DFT results

formula & symmetry & system & functional & remark & result & experiment \\
\hline
rhombohedral KNbO3 & R3m & at 2 GPa & HSE06@PBE & - & calculated band-gap energy 3.91 eV & - \\
AuSbF₄ & Cmmm, No. 65 & - & r²SCAN+D3(BJ) & doubtful & directional harmonic mean hole mass ⟨1/m_h*⟩⁻¹ 1.127 m_e & - \\
GaAl₅As₆ & Pmm2, No. 25 & - & PBEsol & - & atomic volume 22.9 Å^3/atom & - \\
PdTe₂ (palladium ditelluride) & Pa3̄, No. 205 & - & PET-OMat-S (machine-learned potential) & - & atomic volume 24.9 Å^3/atom & PdTe2 (P-3m1): volume 23.90 Å³/atom (113 K, diffraction) \\
KYS2 & R-3m & -1.5% biaxial strain in the (0001) plane & PET-OMat-S (machine-learned potential) & - & atomic volume 25.6 Å^3/atom & unstrained KYS2 (R-3m): volume 25.54 Å³/atom (293 K, diffraction) \\
Hf₅MnBi₂ & I4/mcm, No. 140 & - & PBE & - & largest atomic spin magnetic moment 0.000 μB & - \\
Ag₃In₃BiSb & Pmm2, No. 25 & - & PBE+SOC & doubtful: the k-mesh, or the interpolation on it, may be too coarse & N(E) within ~0.2 eV of E_F 0.389 states/eV per atom & - \\
CrMnSe₂ & P3̄m1, No. 164 & at 10 GPa & PBE & not the ground state & unit-cell edge length a 3.648 Å; cell parameter along the c axis 5.696 Å; D_calc 6.700 g/cm^3; average nearest-neighbor distance 2.531 Å; smallest first-neighbour distance of chromium 2.518 Å; distance from chromium to the furthest atom in its first coordination sphere 2.848 Å & - \\
Ba₂NiCo₂O₆ & R3̄m, No. 166 & - & PBE+U & - & atomic volume 14.9 Å^3/atom & - \\
NbTa₂O₆ & P3̄m1, No. 164 & -2.4% biaxial strain in the (0001) plane & PBE & - & lowest Γ-point phonon frequency excluding acoustic modes (imaginary reported as negative) -322.5 cm⁻¹ & - \\
alpha-quartz SiO2 & P3221 & -3% biaxial strain in the (0001) plane, other dimensions held & non-SCC DFTB (tight binding) & without LO-TO splitting & ω_max(Γ) 1166 cm⁻¹ & unstrained SiO2 (P3221): highest zone-centre phonon 1157 cm⁻¹ (1.5 K, infrared reflectivity fit) \\
HfZrP₂I₂ & - & atomically thin sheet & PBE & doubtful & VBM depth below vacuum 6.40 eV & - \\
rock-salt lanthanum mononitride & Fm3̄m, No. 225 & - & PET-OMAD-S (machine-learned potential) & - & atomic volume 18.5 Å^3/atom & volume 18.50 Å³/atom (diffraction) \\
zinc-blende AlP & F-43m & - & TASK & - & electron effective mass m* 0.31 m_e & - \\
Cu2InGaO4 & P-3m1 & +2.4% biaxial strain in the (0001) plane, other dimensions held & PBE+D4 & - & energy difference ΔE with respect to the unstrained lattice 10.56 meV/atom; average in-plane stress (σ_xx + σ_yy)/2 (tensile > 0) 5.735 GPa & - \\
BAlNAs & Pmc21 & - & MACE-MPA-0 (machine-learned potential) & - & lowest Γ-point phonon frequency excluding acoustic modes (imaginary reported as negative) 105.2 cm⁻¹ & - \\
diamond cubic elemental silicon & - & - & LDA & - & isotropic shear modulus μ (Hill approximation) 62.55 GPa; modulus of elasticity (Hill average) 154.3 GPa; elastic stiffness constant C11 160.2 GPa; elastic stiffness constant C12 64.77 GPa; elastic stiffness constant C44 74.95 GPa & shear modulus 68.1 GPa (Voigt average of single-crystal constants), Young's modulus 163 GPa, C11 165.7 GPa (cubic, single crystal), C12 64 GPa (cubic, single crystal, 298 K, adiabatic), C44 79.6 GPa (diamond, single crystal, pure) \\
Tl₄AsF & R3̄m, No. 166 & - & PBEsol & - & atomic volume 25.5 Å^3/atom & - \\
Co₃Cu₃Cd₂N₂ & P4̄m2, No. 115 & +1.6% biaxial strain in the (001) plane & r2SCAN & doubtful & atomic volume 11.8 Å^3/atom & - \\
CuSn₃O₄ & P4mm, No. 99 & +4.5% biaxial strain in the (100) plane, other dimensions held & LDA & doubtful & energy difference ΔE with respect to the unstrained lattice 21.14 meV/atom & - \\
Sc2InGaN4 & Pmmm & - & r2SCAN & doubtful: it includes the strain energy of another functional's geometry & ΔE vs. Pmm2 order 6.158 meV/atom & - \\
MgPb2S2Se & Imm2 & - & PBEsol & - & calculated direct gap E_g,dir 1.018 eV & - \\
layered LiCoO2 & R-3m & +3% uniaxial strain along [0001] & SevenNet-0 (machine-learned potential) & - & atomic volume 8.3 Å^3/atom & unstrained LiCoO2 (R-3m): volume 8.06 Å³/atom (diffraction) \\
η-AuSn₄ & Ccce, No. 68 & +0.5% biaxial strain in the (001) plane & PBEsol+D3(BJ) & - & calculated band-gap energy 0.00 eV & - \\